Computed values

Task: estimate the PET-OMat-S (machine-learned potential) result for La3RuTe (C2/m, no. 12).
Answer: bulk modulus K 41 GPa

Q: What does r2SCAN give for GeSe (P63/mmc)?
A: The electronic DOS in a window of about ±0.4 eV centered on the Fermi energy is 0.168 states/eV per atom.

Task: estimate the PBEsol result for a (10-10) slab of CsSnBi (P63mc, no. 186) (15.8 Å film).
Answer: surface energy per unit area 0.44 J/m^2

Task: estimate the r2SCAN result for substitutional vanadium on the Nb site in NbB2 (P-3m1, no. 164) (1 in 18).
Answer: electronic DOS in a window of about ±0.4 eV centered on the Fermi energy 0.342 states/eV per atom

Q: What does LDA give for InSiTe3 (C2/m, no. 12) (remark: doubtful: it includes the strain energy of another functional's geometry)?
A: The E_f is -0.16 eV per atom.

Task: estimate the HSE06 result for a (010) slab of ordered AlP0.6As0.4 (Cm, no. 8) (3.9 Å film).
Answer: VBM depth below vacuum 6.37 eV

Task: estimate the rev-vdW-DF2 result for a (001) slab of beta-LiAlH4 (10.4 Å film).
Answer: electron affinity (EA) 2.38 eV

Q: What does r2SCAN give for Pb_Sb in SnSb3 (R-3m, no. 166) (1 in 24)?
A: The a-axis length is 8.629 Å, the avg. dopant–NN distance (6 neighbors) is 3.181 Å and the change in average atomic volume is -0.577 %.

Q: What does HSE06 give for Ba4Cu4TeSSe4 (P-1, no. 2)?
A: The ρ is 5.770 g/cm^3, the avg. NN distance r_NN is 2.665 Å, the a-axis length is 6.660 Å, the lattice constant b is 7.398 Å, the unit cell dimension c is 8.615 Å and the mean separation ⟨d⟩ between sulfur and its 2 closest neighbors is 2.391 Å.

Task: estimate the r2SCAN result for neutral Vac_N (site 1 of 5) in ordered In0.8Ga0.2N (R3m, no. 160) (30-atom cell) (remark: doubtful).
Answer: net μ_spin per cell 0.317 Bohr magnetons and maximum site-projected spin moment 0.022 Bohr magnetons

Q: What does r2SCAN give for Pb_Si in La2PdSi3 (P6/mmm, no. 191) (1 in 12)?
A: The a-axis length is 8.432 Å, the unit cell dimension c is 4.418 Å, the avg. dopant–NN distance (3 neighbors) is 2.620 Å and the change in average atomic volume is 2.854 %.

Q: What does PBEsol give for Mg3HfZr2N6 (C2/m, no. 12)?
A: The polycrystalline longitudinal sound velocity is 7.621 km/s, the v_t (polycrystal) is 4.593 km/s and the θ_D from elastic constants is 675.5 K.

Task: estimate the SevenNet-0+D3(BJ) (machine-learned potential) result for Mo3Zn2N (P4132, no. 213).
Answer: isotropic shear modulus μ (Hill approximation) 69.54 GPa, Hill-averaged Young's modulus 192.8 GPa, c11 350.9 GPa, c12 247.3 GPa, c44 84.67 GPa and Poisson's ratio (Hill) 0.386

Task: estimate the r2SCAN result for a (001) slab of PbFCl-type NdSF (13.6 Å film) (remark: doubtful: the cell isn't fully relaxed).
Answer: surface energy per unit area 0.57 J/m^2

Q: What does MVS give for Ga_Zn in SrMgZn2F8 (Cmmm, no. 65) (1 in 8) (remark: doubtful: a missing or small moment may come from starting with too little spin, or none)?
A: The calculated largest eigenvalue gap in the neighborhood of the Fermi level is 5.324 eV and the calculated HOMO-LUMO energy gap ΔE_HL is 0.000 eV.

Q: What does r2SCAN give for Cd2OTe (I-42d, no. 122)?
A: The atomic volume is 23.8 A^3/atom.

Q: What does PBEsol give for a (100) slab of Cs2OsO2Cl4 (I4/mmm, no. 139) (14.4 Å film)?
A: The electron affinity (EA) is 4.39 eV.

Task: estimate the HSE12 result for a (010) slab of CaAgSb (Pnma, no. 62) (6.8 Å film).
Answer: electron affinity (EA) 3.46 eV

Task: estimate the r²SCAN+rVV10 result for a (110) slab of Ta4MoCr (P4/mmm, no. 123) (11.2 Å film).
Answer: work function Φ 4.82 eV

Task: estimate the HSE06 result for a (11-20) slab of CuAlSe2 (R3m, no. 160) (7.9 Å film).
Answer: VBM depth below vacuum 5.91 eV

Task: estimate the HSE06 result for a neutral O interstitial in CdGa4O7 (C2/c) (24-atom cell).
Answer: calculated largest eigenvalue gap in the neighborhood of the Fermi level 3.697 eV and calculated HOMO-LUMO energy gap ΔE_HL 3.697 eV

Task: estimate the r2SCAN result for a (010) slab of Pt3Sb2 (Ibam, no. 72) (11.0 Å film).
Answer: calculated band gap 0.00 eV

Task: estimate the TM result for Ti6CuAl5 (Cmmm, no. 65).
Answer: electronic DOS in a window of about ±0.4 eV centered on the Fermi energy 0.911 states/eV per atom

Task: estimate the WC result for HfTi2Cu3Ga3 (Amm2).
Answer: electronic DOS in a window of about ±0.4 eV centered on the Fermi energy 0.555 states/eV per atom

Q: What does HISS+SOC give for a slab model of the (11-20) surface of BaCdOS (about 8 Å thick (on the ordered crystal's own axes), with Ca for the outermost Ba)?
A: The electron affinity (EA) is 2.65 eV.

Q: What does PBEsol give for a neutral Mo vacancy in Hf2MoFe3 (R-3m) (24-atom cell, from the pure elements) (remark: not the ground state)?
A: The formation energy E_f is 2.41 eV.

Q: What does r2SCAN give for a two-dimensional (2D) nanosheet of NbSn2S6 (R-3, no. 148) (1 layer) (remark: doubtful: it includes the strain energy of another functional's geometry)?
A: The E_f is -0.67 eV per atom.

Task: estimate the PET-OMat-S (machine-learned potential) result for neutral Va_Se in a sheet of VSe2H (48-atom cell, from the pure elements).
Answer: formation energy E_f 1.37 eV

Q: What does mBJ give for grattarolaite (Fe3PO7) (R3m, no. 160) (remark: not the ground state)?
A: The maximum site-projected spin moment is 4.189 Bohr magnetons.
As measured, Fe3PO7 (R3m) has an ordered moment of 4.3 μB (rhombohedral, non-centrosymmetric, powder, for Fe).

Task: estimate the r2SCAN result for Mn substituting for Re in KReBr6 (R-3) (1 in 4) (remark: doubtful).
Answer: net μ_spin per cell 8.002 Bohr magnetons and maximum site-projected spin moment 3.281 Bohr magnetons

Q: What does PBEsol give for a (100) slab of BaZnIn3 (I4mm, no. 107) (9.4 Å film)?
A: The electronic DOS in a window of about ±0.2 eV centered on the Fermi energy is 0.639 states/eV per atom.

Q: What does r²SCAN+SOC give for a (100) slab of MgAuZn2 (I-4m2, no. 119) (12.2 Å film)?
A: The work function Φ is 4.20 eV.